DFT results

According to HSE06, KRbNa2ZrTe4 [P2] has an atomic volume of 44.2 Å^3/atom.
At the PBEsol level, Sr2MnSeO6 [#87] (remark: not the ground state) shows an atomic volume of 11.7 Å^3/atom.
At the PBEsol level, Sr2CuZnO4 [P4/mmm] (-1% biaxial strain in the (001) plane) shows an atomic volume of 15.3 Å^3/atom.
According to optB88-vdW, Ba2TaO4 [#139] (at 2 GPa) has an atomic volume of 16.0 Å^3/atom.
At the SOGGA level, Ta2AgAl [#139] shows an atomic volume of 16.5 Å^3/atom.
According to LDA, Ta5Nb2 [R-3m] has an atomic volume of 17.3 Å^3/atom.
According to PET-OMAD-S (machine-learned potential), V2AlC [#166] has an atomic volume of 11.8 Å^3/atom.
At the r2SCAN level, Zn4S3Se [#8] shows an atomic volume of 20.4 Å^3/atom.
At the rVV10 level, SiSSe [#12] (at 1 GPa) shows an atomic volume of 24.9 Å^3/atom.
According to PBEsol, Ti3Mo2Si2C7 [R3m] (-1.5% biaxial strain in the (0001) plane) has an atomic volume of 11.8 Å^3/atom.
At the r2SCAN level, MnNiO2 [#65] (at 12 GPa) shows an atomic volume of 9.4 Å^3/atom.
According to r2SCAN+D3(BJ), Sn3GeS2Se6 [#156] (+2.4% uniaxial deformation along [1-100]) has an atomic volume of 24.9 Å^3/atom.
At the PET-OMAD-S (machine-learned potential) level, Au2Pb2BiSb [#115] shows an atomic volume of 27.5 Å^3/atom.
According to PBEsol, CoPdCu2N [#123] (-1.5% isotropic strain within the (001) plane) has an atomic volume of 10.7 Å^3/atom.
At the vdW-DF3-opt1 level, Ag2LiRhH6 [#225] shows an atomic volume of 8.5 Å^3/atom.
At the r2SCAN+rVV10 level, Ag2ZnSiTe4 [#82] shows an atomic volume of 29.3 Å^3/atom.
At the r2SCAN level, PdAuSn [F-43m] shows an atomic volume of 20.9 Å^3/atom.
At the HSE06 level, V3Al [P4/mmm] (-2.4% biaxial strain in the (100) plane) shows an atomic volume of 13.2 Å^3/atom.
At the SevenNet-l3i5 (machine-learned potential) level, MgHg3S2Te2 [#6] (+0.8% isotropic strain within the (001) plane) shows an atomic volume of 31.1 Å^3/atom.
According to optB88-vdW, CdGa4Sb4Te [#160] has an atomic volume of 31.7 Å^3/atom.
According to r2SCAN+D3(BJ), Mg3Sc6Hf2Ti [#65] has an atomic volume of 22.5 Å^3/atom.
According to TM, BaSrCa2P2O [#107] has an atomic volume of 24.4 Å^3/atom.
According to rVV10, PtRuAl2 [#225] has an atomic volume of 14.2 Å^3/atom.
According to HSE06, IrPdO4 [#65] has an atomic volume of 10.5 Å^3/atom.
According to HSE06, SnGe4Si [#44] (at 3 GPa) has an atomic volume of 23.3 Å^3/atom.
At the MACE-MPA-0 (machine-learned potential) level, Nb4C3N [#65] shows an atomic volume of 11.3 Å^3/atom.
According to HSE06, Cd5SSe3Te [#160] (at 4 GPa) has an atomic volume of 27.5 Å^3/atom.
According to PBEsol, In3Al2Sb5 [#160] has an atomic volume of 32.4 Å^3/atom.
At the optB88-vdW level, ZrAuAg2 [I4/mmm] shows an atomic volume of 18.5 Å^3/atom.
At the SevenNet-l3i5 (machine-learned potential) level, PtAg3 [#221] (at 8 GPa) shows an atomic volume of 16.3 Å^3/atom.
At the rev-vdW-DF2 level, BN [#187] shows an atomic volume of 8.9 Å^3/atom. As measured, BN (F-43m) has a volume of 5.91 Å³/atom (diffraction).
At the LDA level, Ba2AgCu [#160] (-1% isotropic strain within the (11-20) plane) shows an atomic volume of 33.2 Å^3/atom.